First-principles data

DFT (r2SCAN) predicts that Y2Pd5Ag (I4/mmm) has a volume of 17.4 Å³/atom.
r²SCAN+rVV10 gives Rb2RhS2 (Immm) a volume of 25.8 Å³/atom.
DFT (r2SCAN) gives Li5PSe4F2 (Amm2) a volume of 18.4 Å³/atom.
r²SCAN+rVV10 gives SrCa3Sb3 (P2_13) a volume of 31.2 Å³/atom.
DFT (r2SCAN) predicts that ScCrRh6 (P4/mmm) has a volume of 14.2 Å³/atom.
DFT (r2SCAN) gives Sm2Rh3Ge5 (Ibam) a volume of 18.1 Å³/atom.
DFT (r2SCAN) predicts that La3Ru2Pd2Ge4 (Immm) has a volume of 21.1 Å³/atom.
r²SCAN+rVV10 gives MgZrCl6 (P-31c) a volume of 25.4 Å³/atom.
DFT (r2SCAN) predicts that Sr6AgIn3 (P21/m) has a volume of 35.5 Å³/atom.
r²SCAN+rVV10 gives BiInCl4 (C2/c) a volume of 33.5 Å³/atom.
DFT (r2SCAN) predicts that YSc4Se5 (Immm) has a volume of 21.1 Å³/atom.
r²SCAN+rVV10 gives CH3NH3C4H5O6 (P1) a volume of 8.2 Å³/atom. Experiment gives CH3NH3C4H5O6 (P1) a volume of 8.62 Å³/atom (120 K, diffraction).
DFT (r2SCAN) gives YAgGa2 (Pnma) a volume of 19.1 Å³/atom.
DFT (r2SCAN) gives Hf5Ru6Sb (Immm) a volume of 16.7 Å³/atom.
DFT (r2SCAN) gives K3InF4 (Pmn2_1) a volume of 19.5 Å³/atom.
DFT (r2SCAN) predicts that CuRuO3F (P-1) has a volume of 11.4 Å³/atom.
r²SCAN+U gives SrCoPaO5 (C2/c) a volume of 15.6 Å³/atom.
DFT (r2SCAN) gives HfFe4Pt (F-43m) a volume of 13.6 Å³/atom.
DFT (r2SCAN) predicts that Tm5Ir3 (P6_3/mcm) has a volume of 22.0 Å³/atom.
r²SCAN+rVV10 predicts that C14H16Cu2I2N2S (P-1) has a volume of 11.8 Å³/atom.
r²SCAN+U predicts that La3PuO6 (R-3) has a volume of 18.1 Å³/atom.
r²SCAN+U gives MnPa2MoO8 (I-4m2) a volume of 11.8 Å³/atom.
r²SCAN+rVV10 gives KBeCrTe3 (Cmcm) a volume of 27.4 Å³/atom.
DFT (r2SCAN) predicts that V3Cu2N (P4_132) has a volume of 11.1 Å³/atom.